PET-OMat-S (machine-learned potential) gives BeZn2S2Se (#156) a formation energy from the elements of -0.77 eV per atom.
vdW-DF-C09 gives Zr2NiZnAl2(010) surface (#12) (t_film = 5.7 Å) a mean density of states in a window of roughly ±0.2 eV centred on E_F of 0.830 states/eV per atom.
TPSS predicts that SnPbSe2 (P4/mmm) has a mixing enthalpy with respect to Fm-3m PbSe and Fm-3m SnSe of 6.907 meV per atom.
MACE-MPA-0 (machine-learned potential) predicts that ordered Sn0.5Ge0.5TiO4 (#47) has a shear modulus (VRH average) of 101.5 GPa, a polycrystalline Young's modulus (Hill) of 259.2 GPa and a highest Γ-point phonon frequency of the simulation cell of 776.9 cm^-1.
r²SCAN+D3(BJ) gives a 2D sheet of Sb3GaSe3STe2 (remark: doubtful) an IP of 4.99 eV.
DFT (PBE) gives a (110) film of InAs (about 9 Å thick) a calculated direct band gap of 0.752 eV.
DFT (LDA) gives a 2D sheet of ordered Sn0.5Ge0.5S (#26) (3 layers thick) a reciprocal of the direction-averaged inverse hole effective mass of 0.401 m_0.
DFT (LDA) gives As substituting for Ge (site 2 of 6) in PbSi5Ge6 (P3m1) (1 in 18) (remark: doubtful: it includes the strain energy of another functional's geometry) a substitutional energy of 0.51 eV.
DFT (r2SCAN) gives a film with its surfaces parallel to the (110) planes of silicon disulfide (~14 Å thick) an IP of 7.06 eV.
MACE-MPA-0 (machine-learned potential) predicts that SiO2 (I-4) (remark: doubtful) has a mean atomic volume of 16.6 A^3/atom. Measurements on SiO2 (P3221) find a volume of 12.58 Å³/atom (298 K, diffraction).
DFT (LDA) gives a neutral interstitial F atom in lithium iodate (#143) (30 atoms per supercell, pure elements as reference) (remark: doubtful: it includes the strain energy of another functional's geometry) an energy of formation of 0.04 eV.
HSE06@PBE gives c-boron nitride(110) surface (t_film = 8.9 Å) a calculated direct band gap of 4.229 eV. Experimentally, BN (hexagonal (layered), P63/mmc) has a smallest direct gap of 6.42 eV (film, 300 K, photocurrent excitation spectroscopy).
DFT (r2SCAN) gives SnGe4Si7 (#1) (remark: doubtful) a calculated max. energy gap near E_F of 0.457 eV and a calculated energy gap between occupied and unoccupied states of 0.457 eV.
DFT (PBEsol) predicts that ZrSnGe2O8 (#21) has a density of 5.416 g/cc, an average nearest-neighbor distance of 1.928 angstrom, a unit-cell edge length a of 5.449 angstrom, a b of 9.981 angstrom, a lattice constant c of 5.448 angstrom and an average distance between Sn and its 6 nearest neighbours of 2.057 angstrom.
DFT (PBEsol) gives Ba2NbRuO6 (Fm-3m) a calculated band gap of 0.00 eV.
DFT (PBEsol) predicts that Pt3PdSi4 (#6) has a mean atomic volume of 14.8 A^3/atom.
DFT (PBEsol) gives BaCu2As2(100) surface (#139) (t_film = 6.3 Å) a mean density of states in a window of roughly ±0.2 eV centred on E_F of 0.539 states/eV per atom.
DFT (LDA) gives Cl replacing Se (site 3 of 3) in ordered SnS0.5Se1.5 (#164) (dopant: Cl, 16.7%) a calculated energy gap between occupied and unoccupied states of 0.000 eV.
DFT (PBE) gives SnSi2(110) surface (#141) (t_film = 8.7 Å) (remark: doubtful: it includes the strain energy of another functional's geometry) a surface formation energy of 0.89 J m-2.
HSE06@PBE predicts that the (100) surface of GeSiO4 (P-421m) (4.4 Å film) has an electron affinity (EA) of 3.59 eV.
DFT (PBE) predicts that Hf2ZrC3(10-10) surface (#164) (t_film = 8.6 Å) has a WF of 3.89 eV.
HSE06@PBE predicts that ordered Cd0.5Zn0.5Se0.5Te0.5(11-20) surface (#160) (t_film = 8.8 Å) has a calculated band gap of 2.17 eV.
SevenNet-0 (machine-learned potential) gives W3Fe3Ge2 (#47) (remark: doubtful: it relaxed to a cell whose proportions differ from the given one's by over 8%) a shear modulus (VRH average) of 27.41 GPa, a polycrystalline Young's modulus (Hill) of 78.96 GPa and a highest Γ-point phonon frequency of the simulation cell of 165.9 cm^-1.
SevenNet-l3i5 (machine-learned potential) gives P replacing O (next to 2 Al and 2 Sc) in scandium aluminate (#155) (substituted fraction x = 1/24) a substitutional energy of 8.09 eV.
DFT (PBEsol) predicts that S replacing N (site 4 of 4) in ordered In0.75Ga0.25N (#156) (substituted fraction x = 1/16) has a substitutional energy of 0.24 eV.
DFT (PBE) gives a film with its surfaces parallel to the (111) planes of copper (~8 Å thick, outermost Cu replaced by Au) a mean density of states in a window of roughly ±0.2 eV centred on E_F of 0.281 states/eV per atom.
AM05 predicts that the (001) surface of perovskite BaZrS3 (Pnma) (10.5 Å film) (remark: doubtful: it includes the strain energy of another functional's geometry) has a surface formation energy of 0.56 J m-2.
DFT (r2SCAN) predicts that a sheet of TaWTe4 has a WF of 4.99 eV.
DFT (PBE) gives hcp aluminum(10-10) surface (t_film = 9.8 Å) a mean density of states in a window of roughly ±0.2 eV centred on E_F of 0.497 states/eV per atom.
DFT (PBE) gives NiAs-type zirconium monotelluride(11-20) surface (t_film = 5.6 Å) a surface formation energy of 0.84 J m-2.
MACE-MPA-0 (machine-learned potential) gives CaCoNiAs2 (#119) a wavenumber of the lowest-lying optical phonon at the Brillouin zone centre (negative if imaginary) of 56.89 cm^-1.
DFT (PBE) gives cubic cesium iodide(110) surface (t_film = 16.5 Å) an average nearest-neighbor distance of 4.001 angstrom, a distance between the top and bottom atomic planes of the slab of 13.19 angstrom and a smallest interatomic separation of 3.965 angstrom.